Computed values

Formula	Symmetry	Case	Functional	Remark	Result	observed
tetragonal NbGeAs	I4mm	-	DFT-LDA	-	atomic volume 16.0 Å³/atom	-
trigonal LaCuS₂	P3m1	at a pressure of 3 GPa	GGA-PBEsol	-	atomic volume 21.0 Å³/atom	LaCuS2 (P21/c) at ambient pressure: volume = 20.70 Å³/atom (diffraction)
trigonal CaLaZn₂As₂	P3̄m1	-	GGA-PBEsol	doubtful: the average over energy may be far from the value at the Fermi level itself, and can even change the other way	DOS near EF (about ±0.2 eV) 0.600 states/eV per atom	-
tetragonal Li₂MgZnSb₂	P4̄m2	-	HSE	-	atomic volume 22.9 Å³/atom	-
trigonal BeSnSSe	P3m1	-	GGA-PBEsol	-	atomic volume 23.6 Å³/atom	-
D022 NbAl₃	-	-	optB88-vdW	-	atomic volume 16.1 Å³/atom	-
27R-SiC	R3m	-1% uniaxial strain along [0001]	HSE	-	computed Eg (direct) 4.235 eV	unstrained SiC (3C, F-43m): smallest direct gap = 6.0 eV (298 K)
tetragonal NaLiGa₂Se₄	I4̄	-	PET-OMAD-S+D3(BJ) (machine-learned potential)	-	lowest Γ-point phonon frequency excluding acoustic modes (imaginary reported as negative) 47.45 cm-1	-
trigonal Ga₂NAs	P3m1	ε_biax = -0.5% in the (0001) plane	GGA-PBEsol	-	DOS near EF (about ±0.2 eV) 0.140 states/eV per atom; ħω_p (directional average) 2.711 eV; ωp (basal plane) 3.000 eV; c-axis unscreened plasma energy 2.014 eV; ⟨ρλ⟩ (orientational average) 40.11 10⁻¹⁶ Ω m²; ab-plane ρ × λ 32.54 10⁻¹⁶ Ω m²	-
rhombohedral SrMgSeTe	R3m	-	GGA-PBEsol	-	lowest Γ-point phonon frequency excluding acoustic modes (imaginary reported as negative) 89.50 cm-1; mean electronic dielectric constant ε∞ 6.881; long-wavelength refractive index n∞ averaged over polarisation directions 2.623	-
SrZn2AlGe	I4mm	-	HSE	-	E_form -0.35 eV/atom	-
orthorhombic PbCd₄Te₄Se	Imm2	-	r²SCAN	-	directionally averaged hole effective mass (harmonic mean) 2.719 m0; highest Gamma-point phonon wavenumber of the calculated cell 168.9 cm-1	-
tetragonal Ba₄BiTe₂Br	I4/mmm	lattice parameters set to Sr₄BiTe₂Br values	GAM	-	lowest Γ-point phonon frequency excluding acoustic modes (imaginary reported as negative) 37.55 cm-1	-
cubic ZrNi₄Sn	F4̄3m	-	GGA-PBEsol	-	electron-phonon coupling constant λ 0.510; electron mean free path (EMFP) at 300 K 2.876 nm	-
orthorhombic LaYCo	Immm	-	PET-OMat-S (machine-learned potential)	without LO-TO splitting	maximum zone-center phonon frequency (no LO-TO splitting) 174 cm-1	-
Al4ZnGa	P4/mmm	-	GGA-PBEsol	without LO-TO splitting	maximum zone-center phonon frequency (no LO-TO splitting) 287 cm-1	-
orthorhombic CaLaPdZn₂	Imm2	ε_biax = +1.2% in the (100) plane	GGA-PBEsol	without LO-TO splitting	maximum zone-center phonon frequency (no LO-TO splitting) 220 cm-1	-
hexagonal ScAgGa	P6̄m2	-	HSE	-	computed band gap Eg 0.00 eV	-
Ti2NiAu	P4mm	-	HSEsol	-	lowest Γ-point phonon frequency excluding acoustic modes (imaginary reported as negative) 134.4 cm-1	-
rhombohedral W₂CoIr₃	R3̄m	lattice parameters set to Nb₂CoIr₃ values	PBEsol+SOC	-	DOS near EF (about ±0.2 eV) 1.314 states/eV per atom; highest spin magnetic moment among all atomic sites 0.870 μB; highest atom-resolved orbital moment mL in absolute value 0.147 μB	-
trigonal PbCdTe₂	P3m1	-	rVV10	-	conduction-band effective mass 0.31 m0	-
rhombohedral FrPbF₃	R3c	-	rev-vdW-DF2	doubtful: it includes the strain energy of another functional's geometry	E_form -2.59 eV/atom	-
MoCu3	P63/mmc	-	HSE	-	E_form 0.49 eV/atom	-
trigonal NiAuSn₂	P3̄m1	-	rMS-RPBEl	-	DOS near EF (about ±0.2 eV) 0.437 states/eV per atom; mean Fermi velocity ⟨vF⟩ 7.572 10⁵ m/s	-
tetragonal Fr₂NaScBr₂Cl₄	I4/mmm	lattice parameters set to Fr₂AgScBr₂Cl₄ values	GGA-PBEsol	-	lowest Γ-point phonon frequency excluding acoustic modes (imaginary reported as negative) 25.43 cm-1; mean electronic dielectric constant ε∞ 3.306; long-wavelength refractive index n∞ averaged over polarisation directions 1.818; double refraction (ne − no) 0.019	-
TlMgAlI2Br4	C2	-	GGA-PBEsol	-	lowest Γ-point phonon frequency excluding acoustic modes (imaginary reported as negative) 28.97 cm-1; mean electronic dielectric constant ε∞ 4.227; long-wavelength refractive index n∞ averaged over polarisation directions 2.056	-
Ag2TlBSe4	I-4	-	HSE	-	computed band gap Eg 0.83 eV	-
monoclinic RbBe₂F₅	C2	+1.5% [010]/[100] shear strain	GGA-PBEsol	-	energy difference ΔE with respect to the unstrained lattice 0.192 meV/atom; τ 0.284 GPa	-
hexagonal Cs₃AgTe	P6₃/m	uniaxial strain ε = -0.5% along [0001]	DFT-LDA	doubtful	DOS near EF (about ±0.2 eV) 0.341 states/eV per atom	-
zinc blende HgTe	-	at a pressure of 4 GPa	GGA-PBEsol	without LO-TO splitting	maximum zone-center phonon frequency (no LO-TO splitting) 130 cm-1	HgTe (zinc blende, F-43m): highest zone-centre phonon = 116 cm⁻¹ (film, 1.5 K, resonant Raman scattering)
tetragonal YGaN₂	I4̄2d	-	DFT-LDA	-	atomic volume 12.8 Å³/atom	-
rhombohedral K₂BaMoWO₈	R3m	-	CHGNet 0.3.0 (machine-learned potential)	-	highest Gamma-point phonon wavenumber of the calculated cell 854.1 cm-1	-